Simulation summary

Compound	Symmetry	Theory	Remark	Formation enthalpy [eV per atom]	experiment
MoNbS4	Cmmm	GGA-PBE	-	-0.77	-
Mg4As2S	P4/mmm	PBE+D4	doubtful: it includes the strain energy of another functional's geometry	-0.59	-
CuCoMn₂Sb₂	R3m	GGA-PBE	-	-0.02	-
Nb₂AgLiO₆	R3	GGA-PBE	-	-2.24	-
HgBa₂GeO₅	Pmm2	GGA-PBE	-	-1.67	-
MnCrFeO4	Imma	PBE+U	-	-2.08	-
ε-Ti2N	P42/mnm	LAK	doubtful: it includes the strain energy of another functional's geometry	-1.33	formation enthalpy -397.4 kJ/mol (handbook value quoted as experimental)
Si5GeSb8	Cc	PET-MAD-S 1.6 (machine-learned potential)	-	0.31	-
ZnSiN2	R3m	SevenNet-0+D3(BJ) (machine-learned potential)	-	-0.64	-
ordered ZnSe₀.₈Te₀.₂	I4̄m2	r²SCAN	-	-0.78	-
wurtzite lithium bromide	P6₃mc	SevenNet-0+D3(BJ) (machine-learned potential)	-	-1.74	LiBr (NaCl type, Fm-3m): formation enthalpy -1.82 eV/atom (298 K)
Al₂Sn	Immm	PET-MAD-S 1.6 (machine-learned potential)	-	0.22	-
TaHfO₄	P2₁/c	GGA-PBEsol	-	-3.09	-
manganese metagermanate	R3c	GGA-PBEsol	doubtful: it includes the strain energy of another functional's geometry	-1.52	-
SnRbCsCl₆	F4̄3m	r²SCAN	doubtful: it includes the strain energy of another functional's geometry	-1.76	-
epsilon-tricopper antimonide	-	GGA-PBE	doubtful: it includes the strain energy of another functional's geometry	0.10	Cu3Sb (phase not stated): formation enthalpy -2.5 kcal/mol (298 K)